Computed values

| crystal | symmetry | case | method | result | experiment |
|---|---|---|---|---|---|
| NaLiSiF6 | P321, No. 150 | - | DFT-HSE06 | calculated bandgap 10.30 eV | - |
| Ti2TaN3 | Immm, No. 71 | - | DFT-PBE | calculated density 8.81 g/cm^3; decomposition energy (negative if stable) 60 meV atom⁻¹; cohesive energy per atom 7.22 eV per atom; DOS at the Fermi level 0.45 per eV per atom | - |
| LuBiO3 | Pnma, No. 62 | - | DFT-HSE06 | calculated bandgap 3.96 eV | - |
| D022 VPt3 | I4/mmm, No. 139 | - | DFT-r2SCAN | calculated density 17.93 g/cm^3; decomposition energy (negative if stable) -25 meV atom⁻¹; cohesive energy per atom 5.95 eV per atom; DOS at the Fermi level 0.72 per eV per atom | - |
| Ni2Ta9S6 | P-62m | - | DFT-r2SCAN | magnetic moment 0.00 μB per atom | - |
| BiCoO3 | P21/c | - | r²SCAN+U | cell volume per atom 11.4 Å^3/atom | - |
| Heusler Co2NbGa | - | - | DFT-r2SCAN | highest magnetic moment on any atom 1.18 Bohr magnetons; magnetization 0.45 T; spin polarization ratio at the Fermi energy (absolute value) 100 %; energy change from FM to the most stable non-FM ordering 119 meV per magnetic atom | saturation moment per atom 0.3475 μB |
| orthorhombic LuFeO3 | Pnma, No. 62 | compare: mixture | DFT-PBE | V_atom (PBE) 11.14 Å^3/atom; PBE formation energy -2.368 eV per atom; max. atomic moment μ_max (PBE) 3.53 Bohr magnetons | volume 10.94 Å³/atom (diffraction) |
| Hg2GeF6 | P-1, No. 2 | - | r²SCAN+rVV10 | formation energy -2.13 eV per atom | - |
| K2HfIrO6 | Fmmm, No. 69 | - | DFT-r2SCAN | calculated density 6.56 g/cm^3; decomposition energy (negative if stable) 101 meV atom⁻¹; cohesive energy per atom 5.20 eV per atom | - |
| Cu2PO4 | C2/c | - | DFT-r2SCAN | degree of spin polarisation of a current flowing in the best direction 0.0 %; maximum altermagnetic spin splitting 0.00 eV; average altermagnetic (AM) splitting of opposite-spin bands 0.000 eV; energy gain of the most stable altermagnetic configuration over the lowest non-altermagnetic one -2.9 meV per magnetic atom | - |
| ScCrO2F2 | I41md, No. 109 | - | DFT-r2SCAN | highest magnetic moment on any atom 2.34 Bohr magnetons; magnetization 0.00 T; energy change from FM to the most stable non-FM ordering -33 meV per magnetic atom | - |
| Mg3BeSe4 | I-42m, No. 121 | - | an optimally tuned hybrid with spin-orbit coupling | calculated bandgap 4.58 eV | - |
| CuAuI4 | P2/c | - | DFT-HSE06 | calculated bandgap 0.59 eV | - |
| CuTcO4 | R3, No. 146 | - | DFT-r2SCAN | cell volume per atom 20.7 Å^3/atom | - |
| Co2CrTe4 | C2/m, No. 12 | - | DFT-r2SCAN | bulk modulus B_0 64 GPa | - |